{"compound": "ordered CdSn0.5Si0.5P2", "space_group": "I-4, No. 82", "system": "start: r²SCAN", "method": "GW (G0W0@r2SCAN)", "calculated band gap [eV]": 1.98}
{"compound": "SrZnBr4", "space_group": "I41/a", "system": "(110) surface", "method": "r²SCAN", "surface energy [J/m2]": 0.20}
{"compound": "AlTi4N3", "space_group": "P63/mmc", "method": "r²SCAN", "formation energy [eV/atom]": -1.65}
{"compound": "AgCuCdSiSe4", "space_group": "I-4, No. 82", "method": "phonons at Γ and the response to a field (r2SCAN)", "static permittivity, as AMSET was given it": 11.1, "polar phonon's effective energy [meV]": 21}
{"compound": "Ca-Cu compound CaCu5", "space_group": "P6/mmm, No. 191", "method": "r²SCAN", "highest vibration at Γ, without the longitudinal shift [cm⁻¹]": 263, "lowest optical vibration [cm⁻¹]": 102, "frequency of Ca in step with its own copies [cm⁻¹]": 165.6}
{"compound": "1T-CrTe2", "method": "r2SCAN+rVV10", "remark": "the magnetic order is undecided", "largest atomic moment [μB]": 2.96, "magnetisation [T]": 0.38, "size of the spin polarisation at Fermi level [%]": 29, "lead of parallel spins over the best other order [meV per magnetic atom]": 2, "lab value": "saturation moment per atom 0.7 μB (magnetisation)"}
{"compound": "NiAsSe", "space_group": "P2_13, No. 198", "method": "r²SCAN", "density [g/cm³]": 7.09, "energy above competing phases [meV/atom]": -12, "cohesive energy [eV/atom]": 3.66, "states at Fermi level [per eV per atom]": 0.52, "lab value": "NiAsSe (jolliffeite, Pa-3): density 7.1 g/cm³"}
{"compound": "Ca3InN3 (calcium indium nitride)", "space_group": "P6_3/m, No. 176", "method": "Boltzmann equation in the hybrid HSE06", "share of the lattice thermal conductivity that is tunnelling between modes at 300 K by the Boltzmann equation in HSE06 [%]": 6.65, "ratio of the best direction's lattice thermal conductivity to the worst's at 300 K by the Boltzmann equation in HSE06": 1.33, "lattice thermal conductivity in its worst direction at 300 K by the Boltzmann equation in HSE06 [W/(m K)]": 4.00, "mean width of the phonons, as a share of their frequency, at 300 K by the Boltzmann equation in HSE06 [%]": 2.00, "mean lattice thermal conductivity in HSE06 at 300 K [W/(m K)]": 4.4}
{"compound": "Pu4C2Cl5", "space_group": "Immm", "method": "r²SCAN", "largest atomic moment [μB]": 4.72, "magnetisation [T]": 0.51, "size of the spin polarisation at Fermi level [%]": 85, "lead of parallel spins over the best other order [meV per magnetic atom]": -20}
{"compound": "Pd5CdP", "space_group": "P4/mmm", "method": "G0W0@r2SCAN", "lifetime of electrons at 2 eV by G0W0 [fs]": 12.6, "inelastic mean free path of electrons at 2 eV by G0W0 [nm]": 9.0, "inelastic mean free path of electrons at 5 eV by G0W0 [nm]": 2.4, "lifetime of holes at 2 eV by G0W0 [fs]": 5.5, "inelastic mean free path of holes at 2 eV by G0W0 [nm]": 1.22}
{"compound": "Lu2SeS2", "space_group": "Immm, No. 71", "method": "AMSET without the carriers' screening of phonons (r2SCAN's bands fitted to HSE06's, with spin-orbit coupling)", "mobility of holes at 600 K by AMSET [cm²/(V s)]": 9, "peak power factor with holes at 600 K by AMSET [μW/(cm K²)]": 6.9, "Seebeck coefficient with 10¹⁹ holes per cm³ at 600 K by AMSET [μV/K]": 401, "peak figure of merit with holes at 600 K for an assumed lattice": 0.33, "mobility of holes at 600 K by AMSET along the second-best axis [cm²/(V s)]": 10, "rate at which polar phonons scatter holes in the pure crystal at 600 K [per ps]": 284.7}
{"compound": "Tb3P2S", "space_group": "Immm", "method": "r²SCAN", "volume [Å³/atom]": 22.5}
{"compound": "Zn2TiON2", "space_group": "P21", "method": "r²SCAN", "net magnetic moment [μB/atom]": 0.00}
{"compound": "Mg6TeS5", "space_group": "C2/m, No. 12", "method": "Boltzmann equation in the hybrid HSE06", "share of the lattice thermal conductivity that is tunnelling between modes at 300 K by the Boltzmann equation in HSE06 [%]": 22.75, "ratio of the best direction's lattice thermal conductivity to the worst's at 300 K by the Boltzmann equation in HSE06": 1.31, "lattice thermal conductivity in its worst direction at 300 K by the Boltzmann equation in HSE06 [W/(m K)]": 1.71, "mean width of the phonons, as a share of their frequency, at 300 K by the Boltzmann equation in HSE06 [%]": 4.53, "mean lattice thermal conductivity in HSE06 at 300 K [W/(m K)]": 2.04}
{"compound": "Cr3AlC2 (chromium aluminum carbide)", "space_group": "P-6m2, No. 187", "system": "spin polarisation off", "method": "r²SCAN", "volume [Å³/atom]": 10.1}
{"compound": "K2Li2Te5", "space_group": "Cmcm", "system": "gap: own, wavelength: 248, period: 100, width: 30, height: 150", "method": "r2SCAN+rVV10, with independent particles", "film's refractive index n at 248 nm": 2.69, "film's extinction coefficient k at 248 nm": 1.27}